* Sn2C in I-4m2: HISS calculated VBM–CBM gap 0.00 eV
* cubic PtAlSn in F-43m: DFT-HSE06 calculated VBM–CBM gap 0.00 eV
* monoclinic CaGe4O9 in C2, -1% biaxial strain parallel to (010): PBE0-1/3 calculated VBM–CBM gap 6.84 eV
* La2PdIrMg4 in Amm2: HSE12+SOC calculated VBM–CBM gap 0.00 eV
* rhombohedral CoNiGeSi3 in R3m, under uniaxial strain of -0.8% in the [0001] direction: vdW-DF2 calculated VBM–CBM gap 0.00 eV
* orthorhombic ZrHfN2 in Pmmn: DFT-PBEsol calculated VBM–CBM gap 0.00 eV
* L12 TiIr3, at 5 GPa: DFT-HSE06 calculated VBM–CBM gap 0.00 eV
* monoclinic KNaTl2I4 in P2/m, under uniaxial strain of -3% in the [100] direction: evGW@r²SCAN calculated VBM–CBM gap 4.86 eV
* tetragonal In4BP4As in I-4m2, at 1 GPa: vdW-DF3-opt2 (remark: doubtful: the gap is so narrow that the bands may be crossed or inverted) calculated VBM–CBM gap 0.03 eV
* monoclinic indium(II) telluride in Cm: DSH calculated VBM–CBM gap 1.28 eV; vs measured: InTe (I4/mcm): band gap 0.22 eV (polycrystal, optical absorption)
* NaIrTe2 in R3m: BLYP calculated VBM–CBM gap 0.44 eV
* orthorhombic disilver trioxide in Fdd2: PBEsol0 calculated VBM–CBM gap 2.65 eV
* rhombohedral BiScSeTe2 in R-3m: DFT-HSE06 calculated VBM–CBM gap 1.15 eV
* NaLa2TaO6 in P21/c, +2% uniaxial strain along [100]: DFT-PBEsol calculated VBM–CBM gap 4.00 eV
* rhombohedral Hg2Zn5S4Se3 in R3m: DFT-HSE06 calculated VBM–CBM gap 0.75 eV
* orthorhombic Cu2SnTe3 in Imm2, -0.8% biaxial strain parallel to (001): HSE12s (remark: doubtful) calculated VBM–CBM gap 0.35 eV
* orthorhombic InGaAlP3 in Cmc2_1: DFT (LDA) calculated VBM–CBM gap 1.22 eV
* YInTe2 in Amm2: LDA (VWN) calculated VBM–CBM gap 0.00 eV
* monoclinic Rb2NaTlI4 in P2/m: AK13 calculated VBM–CBM gap 5.09 eV
* rhombohedral Sn3GeSi in R3m, under +5.4% shear between [1-100] and [0001]: HISS calculated VBM–CBM gap 0.23 eV
* GaIn3PAs3 in Pmm2: DFT-PBEsol calculated VBM–CBM gap 0.00 eV
* trigonal SrMg2N2 in P-3m1: DFT-HSE06 calculated VBM–CBM gap 2.88 eV
* monoclinic ZrNbSi2 in P2_1/m: HISS calculated VBM–CBM gap 0.00 eV
* orthorhombic MgLaScPt2 in F222: DFT-HSE06 calculated VBM–CBM gap 0.00 eV